Computed values

Within MACE-MPA-0 (machine-learned potential), RbBiO3 (Pm-3m) is found to have a V/N of 16.6 A^3/atom.

Within PET-OMAD-S+D3(BJ) (machine-learned potential), beta-GaSe (P63/mmc) is found to have a V/N of 22.9 A^3/atom. Measurements on it find a volume of 24.13 Å³/atom (diffraction).